Calculated properties

Lu2TiO5 (Cmcm) was studied in r²SCAN, where its calculated lowest direct band-gap energy E<sub>dir</sub> equals 3.418 eV.
elemental silicon (#12) (external pressure of 1 GPa) was studied in ωB97X, where its calculated lowest direct band-gap energy E<sub>dir</sub> equals 5.824 eV. Experimentally, Si (phase not stated) at ambient pressure has a smallest direct gap of 3.4 eV (4.2 K, at the Γ point).
silver orthothiophosphate (#215) (+1.5% (111) biaxial strain) was studied in HSE, where its calculated lowest direct band-gap energy E<sub>dir</sub> equals 1.976 eV, its E<sub>strain</sub> equals 2.007 meV/atom and its average in-plane normal stress (+ tensile, − compressive) equals 0.949 GPa. As measured, unstrained Ag3PS4 (Pmn21) has an optical gap of 2.43 eV (at room temperature, by diffuse reflectance).
Within DD-r²SCANH, ordered Mg<sub>0.75</sub>Zn<sub>0.25</sub>Se (#38) (-1% (010) biaxial strain) is found to have a calculated lowest direct band-gap energy E<sub>dir</sub> of 4.071 eV.
Mg4ZnO5 (C2/m) was studied in GGA-PBEsol, where its calculated lowest direct band-gap energy E<sub>dir</sub> equals 3.865 eV.
Within HSE, Sr<sub>3</sub>BrCl<sub>5</sub> (#38) is found to have a calculated lowest direct band-gap energy E<sub>dir</sub> of 6.268 eV.
Within r²SCAN, wurtzite beryllium selenide (#186) (+3% (11-20) biaxial strain) is found to have a calculated lowest direct band-gap energy E<sub>dir</sub> of 4.255 eV. Experimentally, unstrained BeSe (zincblende, F-43m) has a smallest direct gap of 5.5 eV (direct gap at zone centre).
Within mTASK, Cs<sub>2</sub>AlH<sub>5</sub> (#123) is found to have a calculated lowest direct band-gap energy E<sub>dir</sub> of 6.748 eV.
Within GGA-PBEsol, LaAuSe2 (C2/m) (on the lattice of LaAuS2) is found to have a calculated lowest direct band-gap energy E<sub>dir</sub> of 1.144 eV.
Within r²SCAN, RbAlSi (#194) is found to have a calculated lowest direct band-gap energy E<sub>dir</sub> of 0.863 eV.
Within HSE, MgHgS2 (Cm) is found to have a calculated lowest direct band-gap energy E<sub>dir</sub> of 2.378 eV.
CaS3 (Aea2) (-1.5% biaxial strain in the (001) plane) was studied in PBE0, where its calculated lowest direct band-gap energy E<sub>dir</sub> equals 2.618 eV.
C40 CrSi2 (P6222) (-2% biaxial strain in the (0001) plane) was studied in DD-r²SCANH, where its calculated lowest direct band-gap energy E<sub>dir</sub> equals 1.167 eV. Experimentally, unstrained CrSi2 (P6222) has a smallest direct gap of 0.67 eV (optical absorption).
tetradymite-type Bi<sub>2</sub>Te<sub>2</sub>Se (uniaxial strain ∥ [1-100]: -3%) was studied in PBE0, where its calculated lowest direct band-gap energy E<sub>dir</sub> equals 1.256 eV. In the lab, Bi2Te2Se (R-3m) shows a band gap of 0.3 eV (n-type).
Within rSCAN, B1 zinc monoxide (uniaxial strain ∥ [001]: -1.5%) is found to have a calculated lowest direct band-gap energy E<sub>dir</sub> of 2.848 eV. Measurements on unstrained ZnO (wurtzite, P63mc) find a band gap of 3.37 eV (bulk).
Within GGA-PBEsol, LiLa<sub>2</sub>CuO<sub>2</sub>Te<sub>2</sub> (#115) is found to have a calculated lowest direct band-gap energy E<sub>dir</sub> of 1.619 eV.
Within M08-SO, Li<sub>5</sub>NBr<sub>2</sub> (#71) is found to have a calculated lowest direct band-gap energy E<sub>dir</sub> of 5.026 eV.
Within HSE, Cu2InAlSe4 (I-42m) is found to have a calculated lowest direct band-gap energy E<sub>dir</sub> of 1.204 eV and a reciprocal of the direction-averaged inverse hole effective mass of 0.332 m₀.
Si<sub>2</sub>Ge<sub>3</sub>C (#44) (external pressure of 5 GPa) was studied in HSE (remark: doubtful), where its calculated lowest direct band-gap energy E<sub>dir</sub> equals 0.716 eV.
Within GGA-PBEsol, RbLiWO<sub>4</sub> (#82) (with the lattice vectors of CsLiWO<sub>4</sub>) is found to have a calculated lowest direct band-gap energy E<sub>dir</sub> of 4.666 eV.
aluminium monoxycarbide (#122) (uniaxial strain ∥ [100]: -1%) was studied in mBJ, where its calculated lowest direct band-gap energy E<sub>dir</sub> equals 3.326 eV.
Within DFT-LDA, Ga<sub>4</sub>NP<sub>2</sub>As (#121) is found to have a calculated lowest direct band-gap energy E<sub>dir</sub> of 0.746 eV.
β-cristobalite silicon(IV) oxide (#122) (shear strain of +1.5% between the [110] and [001] directions) was studied in TPSS, where its calculated lowest direct band-gap energy E<sub>dir</sub> equals 6.038 eV. In the lab, unstrained SiO2 (P42/mnm) shows an optical gap of 8.75 eV (single crystal, 290 K, optical absorption threshold).
Within HSE, RbCdAs (#129) (with the lattice vectors of KCdAs) is found to have a calculated lowest direct band-gap energy E<sub>dir</sub> of 1.147 eV.